Computed values

Task: estimate the PBE result for ordered PbHf0.5Ti0.5S3 in Pmm2, #25 (2 GPa).
Answer: calculated direct band gap 0.763 eV

Q: What does r2SCAN give for ScInAl2As4 in I4/mmm?
A: The V/N is 20.4 Å³ per atom.

Q: What does CHGNet 0.3.0 (machine-learned potential) give for MgF2 (magnesium fluoride) in P6_222, #180?
A: The V/N is 21.8 Å³ per atom.
In experiments on MgF2 (P42/mnm), the volume is 10.87 Å³/atom (diffraction).

Task: estimate the PBE result for a nanosheet of CdI2 (cadmium iodide).
Answer: CBM depth below vacuum 3.94 eV

Q: What does PBEsol give for wurtzite HgTe in P63mc (-1.5% biaxial strain in the (11-20) plane) (remark: without LO-TO splitting)?
A: The highest Γ-point phonon frequency is 139 cm-1.
In the lab, HgTe (zinc blende, F-43m) shows a highest zone-centre phonon of 116 cm⁻¹ (film, 1.5 K, resonant Raman scattering).

Task: estimate the CHGNet 0.3.0 (machine-learned potential) result for Ru5Pt3Ag2 in Cmmm, #65 (+3% uniaxial deformation along [100]) (remark: doubtful: it relaxed to a cell whose proportions differ from the given one's by over 8%).
Answer: V/N 15.4 Å³ per atom

Task: estimate the PBEsol result for dolomite-type BaB2TiO6.
Answer: calculated direct band gap 2.527 eV

Task: estimate the PBE result for chalcopyrite zinc germanium arsenide (+0.5% uniaxial deformation along [001]).
Answer: average strain perpendicular to the loading direction -0.149 %

Task: estimate the PBE result for YTaO4 (yttrium tantalate) in P-4m2, #115.
Answer: E_form -3.06 eV/atom
Experiment gives YTaO4 (M' monoclinic, P2/c) a formation enthalpy of -2067 kJ/mol (powder, 298 K, oxide melt solution calorimetry with literature oxide enthalpies).

Task: estimate the PBEsol result for CsCl-type potassium bromide (2 GPa) (remark: without LO-TO splitting).
Answer: highest Γ-point phonon frequency 115 cm-1
In experiments on KBr (Fm-3m), the highest zone-centre phonon is 115 cm⁻¹ (film, far-infrared transmission).

Task: estimate the PET-MAD-S 1.6 (machine-learned potential) result for Sc2InN3 in I4/mmm, #139.
Answer: elastic stiffness constant C44 141.1 GPa

Task: estimate the PBE+D3(BJ) result for Si2CO2 in I-4m2, #119.
Answer: bulk modulus K 74 GPa

Q: What does r2SCAN+rVV10 give for ordered AlSe0.625S0.375 in Cm, #8?
A: The calculated direct band gap is 1.714 eV.

Task: estimate the PET-OMat-S (machine-learned potential) result for CuHf in Pm-3m, #221.
Answer: bulk modulus K 124 GPa

Task: estimate the LDA result for Ba3SrTa2O9 in P-3m1, #164.
Answer: calculated direct band gap 3.457 eV

Q: What does WC give for Pb2ZrNbO6 in P4/mmm, #123?
A: The V/N is 13.8 Å³ per atom.

Q: What does PBE give for SnCdZn2O4 in Pm, #6?
A: The V/N is 14.4 Å³ per atom.

Task: estimate the PBE result for rutile vanadium dioxide in P4_2/mnm, #136.
Answer: E_form -2.34 eV/atom
Measurements on VO2 (P42/mnm) find a formation enthalpy of -713 kJ/mol (tetragonal).

Q: What does PBE+D3(BJ) give for SnSSe in P3m1, #156 (fixed GeSSe cell)?
A: The mean distance to the closest neighbouring atom is 2.568 Å and the avg. NN distance at the Sn site (6 neighbors) is 2.583 Å.

Q: What does rigid-ion Morse (force field) give for ordered Mg2Sn0.5Si0.5O4 in P2/m, #10 (remark: without LO-TO splitting)?
A: The highest Γ-point phonon frequency is 851 cm-1.

Task: estimate the BLYP result for LiCdF3 in Pm-3m, #221.
Answer: electron band mass 0.49 m₀

Task: estimate the r2SCAN result for FeOF (iron oxyfluoride) in P4_2/m, #84.
Answer: largest local spin magnetic moment μ_spin 4.050 μB
As measured, FeOF (P42/mnm) has an ordered moment of 4.8 μB (for Fe, 4.2 K).

Q: What does PBE give for Ba2HfS4 in I4/mmm, #139?
A: The E_form is -1.96 eV/atom.

Q: What does PBE give for cubic perovskite lead metastannate in Pm-3m, #221 (fixed CaSnO3 cell)?
A: The calculated band gap Eg is 1.71 eV.
Experimentally, unstrained PbSnO3 (Fd-3m) has a band gap of 2.8 eV (powder, UV-vis diffuse reflectance).